Compound	Symmetry	System	Functional	Remark	Result	expt.
MnFeBr₄	-	two-dimensional (2D) nanosheet, uniaxial strain of +2% in the sheet plane, transverse to the shortest primitive vector	DFT-r2SCAN	-	net spin moment 1.50 μB/atom	-
cubic ZrSi	Fm-3m	-	SevenNet-l3i5 (machine-learned potential)	-	atomic volume 19.9 Å3/atom	ZrSi (Cmcm): volume 17.49 Å³/atom (diffraction)
orthorhombic InAlPAs	Pmm2	under biaxial strain of +1.5% in the (001) plane	DFT-PBE	-	longest As bond length in the first coordination shell 2.640 angstrom; out-of-plane strain ε⊥ for the (001) orientation -1.562 %	-
rhombohedral AuAlBr₄	R-3m	-	PBE+D3(BJ)	-	atomic volume 25.1 Å3/atom	-
monoclinic ZrS₃	P2₁/m	with the lattice vectors of TiS₃	PBE+D3(BJ)	-	VRH shear modulus G 41.67 GPa; polycrystalline Young's modulus (Hill) 108.3 GPa; isotropic Poisson ratio (VRH) 0.299	-
GaInSb2	C2/m	-	DFT-PBE	-	atomic volume 26.1 Å3/atom	-
orthorhombic BaAg₂SnS₄	I222	under biaxial strain of -0.5% in the (001) plane	DFT-r2SCAN	-	longest S bond length in the first coordination shell 2.457 angstrom	-
trigonal NaInI₄	P3m1	-	r²SCAN+D4	-	formation enthalpy -0.89 eV/atom	-
tetragonal HfVN₂	P4/mmm	-	PET-OMat-S (machine-learned potential)	not the ground state	compression modulus 239 GPa	-
HgBe3S2Se2	Pmm2	+1% biaxial strain in the (010) plane	DFT-r2SCAN	-	calculated lowest direct band-gap energy E_dir 1.890 eV	-
hexagonal Zr₃Fe₄Sb₂	P-62m	uniaxially strained by +1.5% along [11-20]	DFT-PBE	-	E_strain 1.736 meV/atom; applied uniaxial stress (σ > 0 for tension) 2.060 GPa	-
bcc Sb	-	-	rSCAN	-	density of electronic states g(E) within roughly 0.2 eV on either side of the Fermi level 0.595 states/eV per atom; average electron speed at the Fermi level 14.85 10⁵ m/s; ΔE relative to R-3m 360.5 meV/atom	-
orthorhombic Al₃GaSb₂As₂	Cmm2	under biaxial strain of +3.6% in the (001) plane	DFT (LDA)	doubtful: the gap is so narrow that the bands may be inverted	conduction-band effective mass 0.11 mₑ	-
CsCl-type AuLi	Pm-3m	-	optB86b-vdW	without LO-TO splitting	highest phonon wavenumber at q = 0 (without LO–TO splitting) 340 cm⁻¹	-
orthorhombic HfTiGe₂	Amm2	-	DFT-PBEsol	-	density of electronic states g(E) within roughly 0.2 eV on either side of the Fermi level 0.448 states/eV per atom; average electron speed at the Fermi level 4.077 10⁵ m/s	-
orthorhombic CoVO₄	Cmmm	under biaxial strain of -1% in the (100) plane	DFT-PBE	-	a-axis length 6.259 angstrom; unit-cell edge length b 6.256 angstrom; c-axis lattice parameter 2.810 angstrom; density ρ 5.248 g/cm³; mean nearest-neighbor separation 1.873 angstrom; min. O–1NN distance 1.869 angstrom	-
TaMoTe₄	-	two-dimensional (2D) nanosheet	RPBE	-	density of electronic states g(E) within roughly 0.2 eV on either side of the Fermi level 0.702 states/eV per atom	-
Ti4AlN3	P63/mmc	-	GFN1-xTB (tight binding)	-	atomic volume 10.3 Å3/atom	volume 11.33 Å³/atom (diffraction)
monoclinic W₂MoGe₂Si₄	Cm	uniaxially strained by -3% along [010]	DFT-PBEsol	-	a-axis length 8.609 angstrom; unit-cell edge length b 3.135 angstrom; c-axis lattice parameter 9.805 angstrom; density ρ 9.782 g/cm³; mean nearest-neighbor separation 2.589 angstrom; min. Ge–1NN distance 2.627 angstrom	-
orthorhombic YB₃O₆	Ibam	under biaxial strain of +2.4% in the (100) plane	DFT (LDA)	-	calculated lowest direct band-gap energy E_dir 4.896 eV	-
trigonal In₄TeSe₂S	P3m1	-	GW (G0W0@PBE)	-	calculated band-gap energy 0.79 eV	-
monoclinic Ta₃VO₁₀	Pm	-	PET-MAD-S 1.6 (machine-learned potential)	-	atomic volume 13.4 Å3/atom	-
hexagonal ZnS	P6₃/mmc	-	DFT-PBE	-	atomic volume 16.9 Å3/atom	ZnS (P63mc): volume 19.81 Å³/atom (diffraction)
orthorhombic LiSr₂Mn₃O₆	Fmmm	-	PBE+U	-	atomic volume 13.4 Å3/atom	-
orthorhombic Sr₂HfTiO₆	Pmm2	under +2.4% shear between [001] and [010]	DFT-PBEsol	-	mean nearest-neighbor separation 2.087 angstrom; min. Sr–1NN distance 2.662 angstrom; longest Sr bond length in the first coordination shell 3.165 angstrom	-
tetragonal Hg₂SSe	P-4m2	-	Stillinger-Weber (force field)	-	atomic volume 26.6 Å3/atom	-
orthorhombic RbAuO₂	Cmcm	under biaxial strain of +0.8% in the (001) plane	revPBE	-	atomic volume 25.1 Å3/atom	unstrained RbAuO2 (Cmcm): volume 20.89 Å³/atom (diffraction)
Sb₄Se₃Te₃	-	two-dimensional (2D) nanosheet, strained +3% along both in-plane axes	HSE06@PBE	-	calculated band-gap energy 0.90 eV	-
orthorhombic Pb₂TeS	Fmmm	at 4 gigapascals	DFT-PBEsol	-	a-axis length 7.478 angstrom; unit-cell edge length b 10.78 angstrom; c-axis lattice parameter 10.09 angstrom; density ρ 9.380 g/cm³; mean nearest-neighbor separation 3.006 angstrom; avg. 1NN shell distance (Pb site) 3.074 angstrom	-
tetragonal SiO₂	I4₁/amd	-	rev-vdW-DF2	-	calculated band-gap energy 5.79 eV	SiO2 (quartz, P3121): band gap 9.0 eV (approximate)
cubic ZnAg₆Cl₈	Fm-3m	-	DFT-PBEsol	-	formation enthalpy -0.56 eV/atom	-
rhombohedral PbHgAsBr	R3m	-	DFT-PBEsol	-	formation enthalpy -0.15 eV/atom	-